Calculated properties

With Stillinger-Weber (force field), we obtain for Zn3Se2Te in Imm2 a bulk modulus of 75 GPa.
Calculations on Au3NbSe3Te in R3m with PET-OMAD-S (machine-learned potential) yield a volume of 28.0 Å³/atom.
With AM05, we obtain for CuAlSiSe$_{4}$ in I-4 a mean electron effective mass of 0.21 m_e.
Calculations on D019 Fe$_{3}$Sn ((0001) plane strained biaxially by +2.4%) with DFT-HSE06 yield a net magnetic moment of 2.21 μB/atom. Experiment gives unstrained Fe3Sn (P63/mmc) a saturation moment per atom of 1.7 μB (single crystal, 2 K, SQUID magnetometry).
Calculations on Ca$_{3}$Ag$_{2}$Ga in Cmmm with PET-MAD-S 1.6 (machine-learned potential) yield a volume of 24.6 Å³/atom.
With v2-sregTM, we obtain for RbK2AgO2 in I4/mmm a mean electron effective mass of 0.88 m_e.
Calculations on Ca$_{2}$IrNi in R3m with optB88-vdW (remark: doubtful: it includes the strain energy of another functional's geometry) yield a formation energy of -0.26 eV/atom.
With DFT-PBEsol, we obtain for KGeTaO$_{5}$ in C2/c a formation energy of -2.34 eV/atom.
With PBEsol+D3(BJ), we obtain for AgIn$_{2}$BiS$_{2}$ in I-4m2 a volume of 27.1 Å³/atom.
With DFT (LDA), we obtain for Cd$_{3}$Hg$_{2}$S$_{5}$ in R3m a volume of 24.6 Å³/atom.
With PET-OMat-S (machine-learned potential), we obtain for SrCa$_{2}$SSe$_{2}$ in Immm an energy of mixing from Sr3SSe2 and Ca3SSe2 in the Immm structure of 12.86 meV/atom.
Calculations on HfSiO4 in I41/amd (+4.5% shear strain between [110] and [001]) with HSE06+BSE yield a binding energy of the lowest direct exciton of 0.965 eV, an energy of the lowest bright exciton of 6.170 eV and a refractive index at 589 nm with excitons of 2.025.
Calculations on ZnGa2SeSTe2 in P1 with DFT-r2SCAN yield a mean electron effective mass of 0.17 m_e.
Calculations on CaAl$_{2}$O$_{4}$ in P2$_{1}$/m with r2SCAN+D4 yield a mean electronic relative permittivity of 3.083 and a long-wavelength refractive index (mean over directions) of 1.756. As measured, CaAl2O4 (P21/c) has a refractive index of 1.643 (at 589 nm).
With DFT-r2SCAN, we obtain for CdHg$_{2}$S$_{2}$Se in C2 a lattice constant a of 7.040 Å, a lattice constant b of 4.424 Å, a lattice constant c of 9.803 Å, a density of 7.177 g/cm³, a mean distance to the nearest neighbour of 2.425 Å and a β of the conventional cell of 95.56 °.
With SevenNet-0 (machine-learned potential), we obtain for BaN$_{6}$ in Fddd a bulk modulus of 28 GPa. When BaN6 (P21/m) is measured, the bulk modulus is 42 GPa.
Calculations on CsAuS in Cmcm with PET-OMat-S (machine-learned potential) yield a formation energy of -0.83 eV/atom.
With PET-OMat-S (machine-learned potential), we obtain for CdZnS$_{2}$ in Pmn2$_{1}$ a formation energy of -0.72 eV/atom.
Calculations on TaFe$_{4}$Pd in F-43m with DFT-r2SCAN yield a net magnetic moment of 1.52 μB/atom.
Calculations on GdScO3 in Pnma with DFT-r2SCAN yield a largest spin moment on one atom of 6.917 μB.
Calculations on Ni$_{2}$SeO in Fmmm with AM05 yield a computed band gap of 0.00 eV.
With DFT-HSE06, we obtain for HfRh$_{2}$Cu in P4/mmm an elastic constant C13 of 169.3 GPa, an elastic constant C33 of 291.5 GPa, an elastic constant C44 of 111.6 GPa, a Poisson's ratio (Hill average) of 0.304, a longitudinal speed of sound in a polycrystal of 5.064 km/s and a transverse speed of sound in a polycrystal of 2.687 km/s.
With DFT-HSE06, we obtain for Rh5Al3 in Cmmm an elastic Debye temperature of 471.9 K.
With DFT-PBEsol, we obtain for RuAuF$_{6}$ in R-3 (remark: not the ground state; without LO-TO splitting) a highest zone-center phonon frequency of 582 cm-1.